{"formula": "PdSe", "sg": "R3m", "xc": "DFT-PBEsol", "volume [A^3/atom]": 18.6, "lab value": "PdSe (P42/mbc): volume 19.50 Å³/atom (153 K, diffraction)"}
{"formula": "cubic KTaO₃", "case": "Zr_Ta, on 1 of 8 sublattice sites", "xc": "r²SCAN+D3(BJ)", "remark": "doubtful: it includes the strain energy of another functional's geometry", "ΔE_sub [eV]": 1.32}
{"formula": "Fe1 Hf4 Pt1", "sg": "P4/mcc", "case": "Al_Fe, on 1 of 4 sublattice sites", "xc": "DFT-r2SCAN", "DOS within ~0.4 eV of E_F [states/eV per atom]": 1.066}
{"formula": "Pt2NiSi4", "sg": "R-3m", "xc": "PBEsol+DMFT", "largest local d moment surviving at long times in the paramagnet [Bohr magnetons]": 0.036, "maximum equal-time d-shell moment [Bohr magnetons]": 0.976, "quasiparticle mass enhancement": 1.037}
{"formula": "Ca1 Ge2 La1 Ni4", "sg": "P6̄m2", "case": "(112̄0) surface plane, 10.2 Å thin film", "xc": "HSEsol", "DOS within ~0.2 eV of E_F [states/eV per atom]": 0.446}
{"formula": "As2 S1 Te2", "sg": "R3̄m", "xc": "HSE06+D3", "average electron effective mass [m_0]": 0.11}
{"formula": "Fe3Ge", "sg": "Pm-3m", "case": "Hf substituting for Fe, 1 in 24", "xc": "DFT-r2SCAN", "lattice parameter a [Å]": 3.695, "mean distance between the dopant and its 12 nearest neighbours [Å]": 2.708, "lattice volume change on a per-atom basis [%]": 2.418}
{"formula": "Ni1 P3 Si2", "sg": "Imm2", "case": "(100) surface plane, 7.0 Å thin film", "xc": "DFT-PBEsol", "remark": "doubtful", "DOS within ~0.2 eV of E_F [states/eV per atom]": 0.159}
{"formula": "Cd1 Pb1 Se1 Te1", "sg": "R3m", "case": "neutral Se_Pb, supercell size: 28 atoms, reference: pure elements", "xc": "DFT-r2SCAN", "remark": "doubtful: it includes the strain energy of another functional's geometry", "E_f [eV]": 2.16}
{"formula": "MgPbSe2", "sg": "R3m", "case": "(11-20) surface, 8.0 Å film", "xc": "DFT-r2SCAN", "CBM depth below vacuum [eV]": 2.95}
{"formula": "Ga1 Rh1 Sr1", "sg": "P4/nmm", "case": "(100) surface plane, 4.4 Å thin film", "xc": "r²SCAN+SOC", "calculated VBM–CBM gap [eV]": 0.00}
{"formula": "Nb13 Ti3", "sg": "Amm2", "case": "Sn_Nb (site 3 of 7), on 1 of 26 sublattice sites", "xc": "r²SCAN+SOC", "remark": "doubtful: it includes the strain energy of another functional's geometry", "ΔE_sub [eV]": -0.79}
{"formula": "Sb3 Ti2 Zn1", "sg": "P4̄m2", "case": "neutral Zn_Sb (5-fold site), calculated in a cell of 24 atoms", "xc": "DFT-r2SCAN", "mean outward displacement of first-shell atoms from the defect site [Å]": 0.063, "maximum atomic displacement in the host lattice [Å]": 0.189}
{"formula": "As2 Ba3 Ca3 P4", "sg": "P6̄2m", "case": "neutral Oᵢ, supercell size: 36 atoms, reference: pure elements", "xc": "DFT-PBEsol", "E_f [eV]": -3.40}
{"formula": "Co5 Ni1 V2", "sg": "I4/mmm", "xc": "DFT-PBEsol", "ΔE_f [eV/atom]": -0.22}
{"formula": "Ba3 O5 Si1", "sg": "I4/mcm", "case": "Mn_Si, on 1 of 4 sublattice sites", "xc": "DFT-HSE06", "calculated widest band gap in the vicinity of the Fermi level [eV]": 3.037, "calculated highest occupied to lowest unoccupied eigenvalue gap [eV]": 3.037, "net spin magnetic moment per cell [Bohr magnetons]": 3, "maximum local spin moment [Bohr magnetons]": 2.458}
{"formula": "Ba1 C2", "sg": "C2/c", "case": "(010) surface plane, 4.7 Å thin film", "xc": "DFT-HSE06", "CBM depth below vacuum [eV]": 1.18}
{"formula": "Cd1 I3", "sg": "C2", "case": "neutral V_Cd, calculated in a cell of 32 atoms", "xc": "DFT-PBEsol", "calculated widest band gap in the vicinity of the Fermi level [eV]": 0.783, "calculated highest occupied to lowest unoccupied eigenvalue gap [eV]": 0.783}
{"formula": "D019 WIr₃", "sg": "P6₃/mmc", "case": "(101̄0) surface plane, 19.0 Å thin film", "xc": "BLYP", "remark": "doubtful: it includes the strain energy of another functional's geometry", "surface energy σ [J m⁻²]": 2.15}
{"formula": "C1 N2 V1 Zr2", "sg": "P3m1", "case": "neutral v_C, calculated in a cell of 24 atoms", "xc": "DFT-r2SCAN", "remark": "doubtful", "mean outward displacement of first-shell atoms from the defect site [Å]": 0.112, "maximum atomic displacement in the host lattice [Å]": 0.184}
{"formula": "Au6 Ba2 Mg1 Si1", "sg": "R3̄m", "case": "(101̄0) surface plane, 7.8 Å thin film", "xc": "DFT-r2SCAN", "DOS within ~0.2 eV of E_F [states/eV per atom]": 0.354}
{"formula": "Mn1 Ru1 Sc1 Si2", "sg": "I4̄m2", "xc": "DFT-HSE06", "volume [A^3/atom]": 15.4}
{"formula": "Ag2CdO4", "sg": "C2/c", "xc": "evGW@r²SCAN", "calculated widest band gap in the vicinity of the Fermi level [eV]": 2.317, "calculated highest occupied to lowest unoccupied eigenvalue gap [eV]": 2.317}
{"formula": "K1 S2 Sc1", "sg": "R3̄m", "xc": "vdW-DF", "calculated widest band gap in the vicinity of the Fermi level [eV]": 1.813, "calculated highest occupied to lowest unoccupied eigenvalue gap [eV]": 1.813}